A sheet of germanium monosulfide (GeS) (biaxially strained in plane by +0.5%) was studied in PBE (remark: without LO-TO splitting), where its highest optical phonon frequency at Γ equals 336 cm-1.

Within PBE, WMn₂Sn in Fm3̄m, No. 225 (biaxially strained by +2.4% in the (001) plane) is found to have an average Fermi velocity of 2.603 10⁵ m/s, an energy relative to the unstrained structure of 19.15 meV per atom and a mean in-plane normal stress in the tension-positive convention of 8.905 GPa.

wurtzite MgS in P63mc was studied in PBE, where its arithmetic mean of the Voigt and Reuss shear moduli equals 19.46 GPa, its Hill Young's modulus E_H equals 52.31 GPa, its elastic stiffness coefficient c11 equals 84.56 GPa, its elastic stiffness coefficient c12 equals 46.51 GPa and its elastic stiffness coefficient c13 equals 39.99 GPa.

TiTaCo₂Si₂ in Pmn2₁, No. 31 was studied in MACE-MPA-0 (machine-learned potential), where its cell volume per atom equals 13.2 Å^3/atom.

Measurements on SnO2 (rutile, P42/mnm) find a highest zone-centre phonon of 779.2 cm⁻¹ (powder, Raman). tin dioxide (SnO₂) in P4₂/nmc, No. 137 was studied in PBEsol+SOC (remark: without LO-TO splitting), where its highest optical phonon frequency at Γ equals 703 cm-1.

WAg in R3̄m, No. 166 was studied in PBEsol+SOC, where its calculated band gap equals 0.00 eV.

Experimentally, Mn3GaN (Pm-3m) has a volume of 11.85 Å³/atom (diffraction). Within PET-OMat-S (machine-learned potential), Mn3GaN in Pm-3m is found to have a cell volume per atom of 10.8 Å^3/atom.

CaMgS2 in Fd-3m was studied in PBEsol, where its enthalpy of formation equals -1.84 eV/atom.

ScBiAl2O6 in I-42m (at 2.5 GPa) was studied in LDA, where its cell volume per atom equals 9.7 Å^3/atom.

Mg₄ZnO₅ in Immm, No. 71 was studied in PBE, where its cell volume per atom equals 9.9 Å^3/atom.

Within PBEsol, SrHfBr₂ in P3̄m1, No. 164 is found to have a density of electronic states g(E) within roughly 0.2 eV on either side of the Fermi level of 0.459 states/eV per atom and an average Fermi velocity of 3.139 10⁵ m/s.

Ga₃AlAsP₂Sb in Amm2, No. 38 was studied in PBEsol, where its relative energy E_rel (reference: Pmm2 ordering) equals -9.920 meV per atom.

FeSi-type RuSi in P213 was studied in MACE-MPA-0 (machine-learned potential), where its arithmetic mean of the Voigt and Reuss shear moduli equals 115.6 GPa, its Hill Young's modulus E_H equals 289.6 GPa, its elastic stiffness coefficient c11 equals 300.4 GPa, its elastic stiffness coefficient c12 equals 142.6 GPa and its elastic stiffness coefficient c44 equals 149.4 GPa.

Within PBE, Al₅P₃As₂ in I4̄m2, No. 119 is found to have a B_0 of 76 GPa.

Within GW (G0W0@PBE), SnGeS2 in Pmn21 is found to have a calculated lowest direct bandgap of 1.488 eV.

GeSc₂Te₄ in R3̄m, No. 166 was studied in LDA, where its density of electronic states g(E) within roughly 0.2 eV on either side of the Fermi level equals 1.002 states/eV per atom.